orthorhombic HfTaWMo [Cmm2, orthorhombic] | r2SCAN+SOC | calculated E_gap: 0.00 eV
rhombohedral PdAgO2 [R-3m, rhombohedral] | LDA (remark: doubtful: it includes the strain energy of another functional's geometry) | E_f: -0.51 eV/atom
tetragonal ordered Ga0.8Al0.2P [I-4, tetragonal] | PBEsol | static dielectric constant ε0: 12.2
hexagonal KCdSb [P63/mmc, hexagonal] | PBEsol | C44: 11.23 GPa | νH: 0.224 | longitudinal acoustic velocity (polycrystalline average): 3.184 km/s | polycrystalline transverse sound velocity: 1.898 km/s | Debye temperature (elastic): 194.4 K [experimental value: KCdSb (tetragonal, P4/nmm): longitudinal speed of sound = 2.688 km/s (ceramic, 300 K, ultrasonic echometer), transverse speed of sound = 1.565 km/s (ceramic, 300 K, ultrasonic echometer)]
tetragonal NiCu4 [I4/m, tetragonal] | r2SCAN+rVV10 | average volume per atom: 11.0 Å3/atom
tetragonal BeZnSi2Bi4 [I-4, tetragonal] | optB88-vdW | average volume per atom: 29.6 Å3/atom
orthorhombic Ni4AgIn [Cmmm, orthorhombic] | r2SCAN | E_f: 0.11 eV/atom
hexagonal YInS2 [P63/mmc, hexagonal] | mBEEF | electron band mass: 0.48 m0
trigonal ordered Si0.5Ge0.5 [P3m1, trigonal], pressurized to 3 GPa | r2SCAN | average volume per atom: 20.6 Å3/atom
orthorhombic SrLuAgSe3 [Cmcm, orthorhombic] | r2SCAN | electron band mass: 0.61 m0
tetragonal LaCuSi [I-4m2, tetragonal] | vdW-DF2 | calculated E_gap: 0.00 eV
cubic Li2HgSe [Fm-3m, cubic] | r2SCAN | average volume per atom: 19.2 Å3/atom
monoclinic ordered LaTe0.25Se0.75At [Cm, monoclinic] | rVV10 | average volume per atom: 40.4 Å3/atom
orthorhombic Mo5W [Cmmm, orthorhombic] | r2SCAN-L | average volume per atom: 15.9 Å3/atom
rhombohedral Sr3VBiO8 [R3m, rhombohedral] | TM | average volume per atom: 15.5 Å3/atom
tetragonal Zr4PdZn [P4/mmm, tetragonal] | r2SCAN | ρλ along the c-axis: 20.92 10⁻¹⁶ Ω m²
wurtzite MgTe [P63mc], -1.5% biaxial strain in the (0001) plane | PET-OMAD-S+D3(BJ) (machine-learned potential) | E_strain: 2.643 meV per atom | average in-plane stress (tensile positive): -0.909 GPa
purple plague (AuAl2) [Fm-3m], -0.5% biaxial strain in the (111) plane | PET-OMat-S (machine-learned potential) (remark: without LO-TO splitting) | highest optical phonon frequency at Γ: 236 cm^-1
foordite (SnNb2O6), -2.4% axial strain in the [100] direction | r2SCAN | lowest zone-center optical phonon frequency (negative if imaginary): 57.28 cm^-1 | average high-frequency dielectric constant: 6.256 | polarization-averaged long-wavelength refractive index: 2.501
tetragonal LuTi2TaO8 [I-4m2, tetragonal] | HSE06 | calculated smallest direct gap: 4.343 eV
tetragonal GaGe2Sb [I-42d, tetragonal], pressurized to 1.5 GPa | PBEsol+D3(BJ) | calculated E_gap: 0.00 eV
LiRhS2 [P-3m1] | r2SCAN (remark: doubtful: two programs disagree under PBEsol) | Tr(κL)/3 at room temperature: 11.07 W/mK | κL (⊥ c, 300 K): 15.62 W/mK | lattice thermal conductivity in the c direction at room temperature: 1.963 W/mK | Tr(κL)/3 at room temperature with zero isotopic mass variance: 11.21 W/mK
tetragonal CaPd2Zn2 [I4/mmm, tetragonal] | r2SCAN | bulk resistivity at room temperature: 10.6 uOhm cm
tetragonal MoIr3Al2 [P4/mmm, tetragonal] | r2SCAN | a-axis lattice constant: 2.883 angstrom | cell parameter along the c axis: 9.998 angstrom | density: 14.52 g/cc | ⟨dNN⟩: 2.602 angstrom | mean bond length at the Ir site for 13-fold coordination: 2.750 angstrom
cubic LaFeO3 [Pm-3m] | PBEsol | average DOS within approximately ±0.4 eV of the Fermi level: 0.513 states/eV per atom | spin polarization near EF: -65.01 % | largest local magnetic moment (spin contribution): 2.377 Bohr magnetons [experimental value: LaFeO3 (orthorhombic perovskite, Pnma): ordered moment = 4.6 μB (for Fe)]
orthorhombic HfMo3C4 [Cmmm, orthorhombic] | HISS | average DOS within approximately ±0.2 eV of the Fermi level: 0.384 states/eV per atom | GH: 224.3 GPa | VRH-averaged elastic modulus E: 557.0 GPa | νH: 0.241 | longitudinal acoustic velocity (polycrystalline average): 8.036 km/s | polycrystalline transverse sound velocity: 4.692 km/s
Ga3AlN3Sb [Amm2] | MACE-MPA-0 (machine-learned potential) | bulk modulus B: 83 GPa
tetragonal CO2 [P42/mnm, tetragonal], pressurized to 6 GPa | LDA | lowest zone-center optical phonon frequency (negative if imaginary): 174.3 cm^-1
rhombohedral SrCaPI [R3m, rhombohedral] | HSE12s | calculated smallest direct gap: 2.561 eV
tetragonal Pd2CuAl [P4/mmm, tetragonal] | r2SCAN | density: 9.275 g/cc | ⟨dNN⟩: 2.627 angstrom | a-axis lattice constant: 3.981 angstrom | cell parameter along the c axis: 3.427 angstrom | mean distance d_avg of the 12 nearest atoms from the Pd site: 2.689 angstrom
orthorhombic ordered Zn0.25Cd0.75Te [Pmm2, orthorhombic] | DD-r2SCANH | calculated smallest direct gap: 1.899 eV
Ba2Mg3O5 [Immm] | PBEsol | bulk modulus B: 105 GPa